Computed values

LiFePO4 (Pnma) by LAK -> lattice constant a 10.420 Å, lattice parameter b 6.018 Å, unit-cell parameter c 4.689 Å [experiment: a = 10.324, b = 6.004, c = 4.694 Å (olivine, powder, Pnma setting, X-ray diffraction, on the paper's own axes)]
spinel CuV2S4 by OFR2 -> lattice constant a 9.765 Å [experiment: a = 9.824 Å (spinel)]
K3SbS4 (Cmc21) by HSE06, corrected for spin-orbit coupling -> E_f -1.0 eV/atom
BaGa4Se7 (Pc) by r²SCAN+rVV10 -> E_f -1.0 eV/atom
modified-fluorite RuO2 by r2SCAN -> polycrystalline Young's modulus E 397 GPa, aggregate Poisson's ratio 0.252, stiffness matrix element C11 450 GPa, stiffness matrix element C33 450 GPa, stiffness matrix element C44 174 GPa, stiffness matrix element C66 174 GPa [experiment: C44 144 GPa (cubic Pa-3, Brillouin scattering)]
Fe2MnSi (Fm-3m) by PBE -> lattice constant a 5.589 Å [experiment: a = 5.663 Å (L21, 298 K)]
Li3NiCoMnO6 (C2) by LAK -> spin moment at the Ni site 1.65 μB, spin moment at the Mn site 2.64 μB
CeN (Fm-3m) by r²SCAN+rVV10 -> spin moment at the Ce site 0.56 μB
BaMn2P2 (I4/mmm) by revPBE+D3 -> longitudinal elastic wave velocity 5.34 km s⁻¹, v_T 3.04 km s⁻¹, θ_D 381 K [experiment: Debye temperature 348 K (ThCr2Si2-type tetragonal, single crystal, calorimetric, low-temperature heat capacity)]
antifluorite K2O (Fm-3m) by optB86b-vdW -> theoretical band-gap energy 1.9 eV
CaZn2P2 (P-3m1) by B3LYP -> E_f -0.9 eV/atom
Fe2VSn (Fm-3m) by r²SCAN+rVV10 -> cohesive energy 4.55 eV/atom
trirutile-type MgTa2O6 by revPBE -> E_f -2.7 eV/atom
rhombohedral B4C by RPBE -> bulk modulus K 218 GPa [experiment: bulk modulus 233.3 GPa (rhombohedral boron carbide, ceramic, 300 K, resonant ultrasound spectroscopy)]
NaI (Fm-3m), on the r2SCAN+rVV10 structure by r²SCAN+rVV10 with independent particles and HSE06's gap, at 589 nm -> refraction index 1.90, optical birefringence 0.000 [experiment: refractive index 1.77 (single crystal, at 589.3 nm)]
NbNi3 (Pmmn) by PBE+D3 -> E_f -0.3 eV/atom [experiment: formation enthalpy -130 kJ/mol (give or take 0.049, by calorimetry)]
Ba2HgS5 (Pnma) by rVV10 -> E_f -1.2 eV/atom
C15 YIr2 by PBE+D3 -> lattice constant a 7.512 Å [experiment: a = 7.526 Å (MgCu2 type (C15))]
Fe2As (P4/nmm) by vdW-DF-cx (remark: in its own antiferromagnetic order) -> magnetization M 0.0 Bohr magnetons per atom
wolframite-type MgWO4 by PBE+D3 -> total (electronic + ionic) dielectric constant 14 [experiment: static permittivity 18 (298 K, eps22 component, 5-500 kHz)]
KAg2SbS4 (I-42m) by revPBE -> atomic volume 28 Å³ per atom [experiment: volume 25.01 Å³/atom (diffraction)]
wurtzite-stannite Li2CdGeS4 by PBE -> lattice constant a 7.838 Å, lattice parameter b 6.904 Å, unit-cell parameter c 6.456 Å [experiment: a = 7.737, b = 6.85, c = 6.369 Å (296 K, diffraction, on the paper's own axes)]
Tl2BiP2S7 (C2/c) by r²SCAN-L -> lattice constant a 23.330 Å, lattice parameter b 6.758 Å, unit-cell parameter c 18.836 Å, angle between the a and c axes 120.57 °
C14 HfMn2 by revTPSS -> lattice constant a 4.862 Å, unit-cell parameter c 8.057 Å [experiment: a = 4.995, c = 8.213 Å (diffraction)]